{"formula": "CoPtSi4", "sg": "P4/mmm", "case": "(101) surface, 6.4 Å film", "xc": "DFT (LDA)", "average DOS within approximately ±0.2 eV of the Fermi level [states/eV per atom]": 0.210}
{"formula": "Ir (iridium)", "case": "film with its surfaces parallel to the (111) planes, ~11 Å thick, outermost Ir replaced by Ru", "xc": "RPBE", "workfunction [eV]": 5.0}
{"formula": "MoSeS", "case": "sheet", "xc": "DFT-PBE", "workfunction [eV]": 5.4}
{"formula": "columbite-type stannic oxide(100) slab", "case": "7.2 Å thick", "xc": "DFT-HSE06", "calculated band gap [eV]": 2.5, "lab value": "SnO2 (Pbcn): band gap 3.79 eV (film, (100) face, optical transmittance)"}
{"formula": "α-TeO2", "sg": "P41212", "case": "(001) surface, 5.6 Å film", "xc": "DFT-PBEsol", "VBM depth below vacuum [eV]": 5.9}
{"formula": "NbMoS4", "sg": "P-6m2", "case": "Mo-site Sb, 1 out of 4", "xc": "PBE+D3(BJ)", "substitution energy E_sub [eV]": 4.5}
{"formula": "Cd2AsI", "sg": "P3m1", "case": "two-dimensional (2D) nanosheet, 1-layer slab", "xc": "r²SCAN+D3(BJ)", "remark": "doubtful", "electron affinity χ [eV]": 3.7}
{"formula": "ordered Mg0.5Cd0.25Zn0.25O", "sg": "R-3m", "case": "neutral Cd vacancy defect, calculated in a cell of 32 atoms", "xc": "DFT-PBEsol", "total spin magnetic moment of the cell [μB]": 1.993, "maximum local spin moment [μB]": 0.146}